Calculated properties

1. ordered In0.5Al0.5Sb (#156): GW (G₀W₀@PBE) calculated energy band gap 1.06 eV
2. Cr3Nb2N5 (#166), under 3 GPa pressure: DFT-LDA calculated energy band gap 0.00 eV
3. SnGeSi4 (#44), (001) in-plane biaxial strain of -0.75%: HSE06@PBE (remark: doubtful: the step to a band edge, which was taken from another method's bands, may not hold here) calculated energy band gap 0.90 eV
4. orthorhombic NaOH: GLLB-SC calculated energy band gap 6.88 eV
5. hexagonal La2O3 (P-3m1): GW (G₀W₀@PBE) calculated energy band gap 5.67 eV; vs measured: band gap 5.4 eV (single crystal, optical absorption edge)
6. ZnIn2S4 (#82): PBE+D3 calculated energy band gap 1.52 eV; vs measured: ZnIn2S4 (phase not stated): band gap 2.6 eV (single crystal, photoelectric measurements)
7. ordered Mg0.25Cd0.25Zn0.5O (#8), (001) in-plane biaxial strain of +1%: DFT (PBE) calculated energy band gap 0.80 eV
8. ZrCr2N3 (P-3m1): optB86b-vdW calculated energy band gap 0.00 eV
9. ordered Ba0.5Sr0.5HfO3 (#123), P4/mmm atomic arrangement with 67% mixed pairs: HSE06@PBE calculated energy band gap 5.45 eV
10. AgScSb2O7 (#119), under 2.5 GPa pressure: DFT (PBEsol) calculated energy band gap 0.00 eV
11. rutile (TiO2), uniaxial strain ε = +2% along [100]: GW (G₀W₀@PBE) calculated energy band gap 3.17 eV; vs measured: unstrained TiO2 (rutile, P42/mnm): band gap 3.0 eV (direct)
12. 2H-LiNbS2, under 2 GPa pressure: DFT (PBEsol) calculated energy band gap 0.65 eV
13. pyrite-type MgTe2 (#205), +3% (111) biaxial strain, out-of-plane dimension fixed: HSE06@PBE calculated energy band gap 1.84 eV
14. BiI3 (#147), +3.6% (0001) biaxial strain, out-of-plane dimension fixed: DFT-LDA calculated energy band gap 2.17 eV; vs measured: unstrained BiI3 (R-3): optical gap 1.68 eV (UV-Vis)
15. BaAu2O4 (I41/a): HSE06@PBE calculated energy band gap 3.08 eV
16. ordered Ge0.4Si0.6 (#160), +3.6% shear deformation between [11-20] and [0001]: GFN1-xTB (tight binding) (remark: doubtful: the gap is so narrow that the bands may be crossed or inverted) calculated energy band gap 0.04 eV
17. CdZn2S2Se (#156): WC calculated energy band gap 0.57 eV
18. CdSiAs2 (#122), lattice parameters set to ZnSiAs2 values: HSE06@PBE calculated energy band gap 1.85 eV; vs measured: unstrained CdSiAs2 (I-42d): band gap 1.55 eV
19. BaSnBr4 (#129), lattice parameters set to PbSnBr4 values: HSE06@PBE calculated energy band gap 3.34 eV
20. SiGe (Pmna), +1.5% shear strain between [100] and [010]: B3PW91 calculated energy band gap 1.45 eV; vs measured: Si0.5Ge0.5 (alloy, amorphous): optical gap 1.45 eV (film, hydrogenated a-Si,Ge:H, about 50 at.% Ge, glow discharge, Tauc plot)
21. Pb2ZrRuO6 (#38): MS2 calculated energy band gap 0.00 eV
22. rocksalt MgS (#225): HSE06 hybrid DFT calculated energy band gap 3.82 eV
23. CaCdF4 (Cmmm): PBE0 calculated energy band gap 7.40 eV
24. rutile HfO2: DFT (PBE) calculated energy band gap 3.93 eV; vs measured: HfO2 (monoclinic, P21/c): band gap 5.8 eV
25. GaSbSe3, two-dimensional (2D) nanosheet: HSE06 hybrid DFT (remark: doubtful: the step to a band edge, which was taken from another method's bands, may not hold here) calculated energy band gap 0.86 eV
26. hexagonal GaS, (0001) in-plane biaxial strain of -1.5%: PBE+D3(BJ) calculated energy band gap 1.67 eV; vs measured: unstrained GaS (P63/mmc): band gap 2.55 eV (derivative of transmittance and reflectance spectra)
27. Cu2PdSn (#11): TPSS calculated energy band gap 0.00 eV
28. Ti2TaWN4 (#156), (0001) in-plane biaxial strain of +1.5%: DFT (PBE) calculated energy band gap 0.00 eV
29. orthorhombic SiSe2 (Ibam), +1.5% biaxial strain in the (001) plane, other dimensions held: HSE06@PBE calculated energy band gap 2.70 eV; vs measured: unstrained SiSe2 (phase not stated): band gap 2.4 eV
30. NaCl-type SnTe, uniaxial strain ε = +1.6% along [110]: vdW-DF-cx calculated energy band gap 0.00 eV; vs measured: unstrained SnTe (NaCl type, Fm-3m): band gap 0.18 eV (at L)
31. Ge2CO2 (#119), (001) in-plane biaxial strain of -2%: PBE+D3 calculated energy band gap 1.57 eV
32. alpha-SnS (#62): HSE06 hybrid DFT calculated energy band gap 1.46 eV; vs measured: band gap 1.08 eV (orthorhombic)